Mg3Y3RhCuZn (space group P-62c) by PET-OMat-S (machine-learned potential) => formation energy per atom -0.38 eV per atom
BaYLiTe3 (space group P21/m) by WC (remark: doubtful: it includes the strain energy of another functional's geometry) => formation energy per atom -1.53 eV per atom
Ge2Si11C (space group Imm2), on the lattice of Sn2Si11C by GFN1-xTB (tight binding) => theoretical energy gap 0.30 eV
MgSiB4 (space group P6/mmm) by DFT-HSE06 => D(E) averaged from about 0.4 eV below to about 0.4 eV above E_F 0.133 states/eV per atom
Hf3WO8 (space group P-4m2) by SCAN => D(E) averaged from about 0.4 eV below to about 0.4 eV above E_F 0.309 states/eV per atom
UIr2Si2 (space group I4/mmm) by DFT-PBEsol => average volume per atom 15.9 A^3/atom; vs measured: UIr2Si2 (P4/nmm): volume = 16.25 Å³/atom (diffraction)
MgTa2S4 (space group Imm2), at 4 GPa by v2-sregTM => theoretical lowest direct band-gap energy E_dir 0.517 eV
ZnSnSb2 (space group I-42d), +2.4% strain along [110], no Poisson relaxation by HISS => theoretical lowest direct band-gap energy E_dir 0.692 eV; vs measured: unstrained ZnSnSb2 (I-42d): band gap = 0.4 eV